First-principles data

Task: estimate the hybrid DFT (HSE06) result for monoclinic GaAl₃As₂PSb in No. 6.
Answer: calculated VBM–CBM gap 1.0 eV

Q: What does hybrid DFT (HSE06) give for Ra2Ba3SrSe6 in Cm?
A: The calculated VBM–CBM gap is 2.9 eV.

When BiTeBr (CdI2 type) is measured, the band gap is 0.6 eV (approximate).
Task: estimate the r²SCAN+D3(BJ) result for monoclinic BiTeBr in No. 11.
Answer: calculated VBM–CBM gap 1.5 eV

Task: estimate the WC result for trigonal CaSn₂Se₃ in No. 164.
Answer: calculated VBM–CBM gap 0.2 eV

In experiments on unstrained ZnSiAs2 (chalcopyrite, I-42d), the band gap is 1.7 eV (298 K).
Q: What does WC give for rhombohedral ZnSiAs₂ in No. 160 (biaxially strained by +2% in the (11-20) plane, cell otherwise fixed)?
A: The calculated VBM–CBM gap is 0.0 eV.

Q: What does hybrid DFT (HSE06) give for Ga2Al4N5As in Cm?
A: The calculated VBM–CBM gap is 0.0 eV.

Experimentally, unstrained MgGeO3 (Pbca) has an optical gap of 5.68 eV (polycrystal, 295 K, diffuse reflectance).
Task: estimate the hybrid DFT (HSE06) result for rhombohedral MgGeO₃ in No. 155 (in the unit cell of MgSiO₃).
Answer: calculated VBM–CBM gap 6.2 eV

Task: estimate the hybrid DFT (HSE06) result for tetragonal Nb₂TiAu₂ in No. 139 (in the unit cell of Nb₂VAu₂).
Answer: calculated VBM–CBM gap 0.0 eV

Q: What does DFT (r2SCAN) give for tetragonal LiIn₂SbTe₂ in No. 119 ((110)-plane biaxial strain: +0.75%)?
A: The calculated VBM–CBM gap is 0.7 eV.

Task: estimate the hybrid DFT (HSE06) result for orthorhombic MgBe₄S₂Se₃ in No. 44 (in the unit cell of CdBe₄S₂Se₃).
Answer: calculated VBM–CBM gap 3.5 eV

Task: estimate the TASK result for Zr2TiPt3GeSi2 in Imm2 (+1.5% shear strain between [010] and [001]).
Answer: calculated VBM–CBM gap 1.5 eV

Task: estimate the DFT (r2SCAN) result for orthorhombic Al₄P₃As in No. 25.
Answer: calculated VBM–CBM gap 1.7 eV

Measurements on AgCNS (C2/c) find a band gap of 3.4 eV (powder, nanostructure, diffuse reflectance).
Task: estimate the MN15 result for monoclinic AgCNS (pressure: 4 GPa).
Answer: calculated VBM–CBM gap 4.7 eV

Q: What does WC give for epsilon-TiO ((0001)-plane biaxial strain: +3%)?
A: The calculated VBM–CBM gap is 0.0 eV.

Q: What does DFT (PBEsol) give for orthorhombic Zn₅STe₄ in No. 44?
A: The calculated VBM–CBM gap is 0.9 eV.

Task: estimate the hybrid DFT (HSE06) result for orthorhombic CoPt₃O₆ in No. 65 (remark: not the ground state).
Answer: calculated VBM–CBM gap 1.3 eV